DFT results

- Ba2V3O9 in P21, +2.25% uniaxial strain along [001], other dimensions held: PBEsol+DMFT computed band gap 0.6 eV
- PNO in P3<sub>2</sub>: HSE06 hybrid DFT computed band gap 7.2 eV
- t-HfO<sub>2</sub>, +2% uniaxial strain along [110]: HSE06 hybrid DFT computed band gap 6.2 eV; vs measured: unstrained HfO2 (amorphous): band gap = 5.7 eV (electron energy loss spectroscopy)
- Bi<sub>2</sub>Sr<sub>2</sub>O<sub>2</sub>Te<sub>3</sub> in C2/m: optB86b-vdW computed band gap 0.9 eV
- CuPt-ordered In<sub>0.5</sub>Al<sub>0.5</sub>P in R3m, at 6 GPa: RS-DDH computed band gap 1.9 eV; vs measured: In0.5Al0.5P (alloy, F-43m): smallest direct gap = 2.61 eV (film, 6e+17 carriers per cm³, p-type cladding layer in laser structure, photoreflectance)
- HgIn<sub>4</sub>SeTe<sub>2</sub> in P2/m, at 1 GPa: DFT-LDA computed band gap 0.0 eV
- CoV<sub>3</sub>Hf<sub>2</sub> in R-3m, -2% uniaxial strain along [11-20]: HSE06 hybrid DFT computed band gap 0.0 eV
- cubic MgO<sub>2</sub>, -3% biaxial strain in the (001) plane, other dimensions held: DFT-LDA computed band gap 4.2 eV; vs measured: MgO2 (Pa-3): optical gap = 4.41 eV (nanostructure, UV-Vis absorption)
- Nb<sub>2</sub>O<sub>5</sub> in Ama2: DFT (PBEsol) computed band gap 2.8 eV; vs measured: Nb2O5 (phase not stated): band gap = 3.4 eV (approximate)
- AlCuRh<sub>2</sub> in Fm-3m: SCAN computed band gap 0.0 eV
- ordered AlP<sub>0.8</sub>As<sub>0.2</sub> in I-4m2: HSE06 hybrid DFT computed band gap 2.2 eV
- Li2MgZnAs2 in P-4m2: LDA (VWN) computed band gap 0.9 eV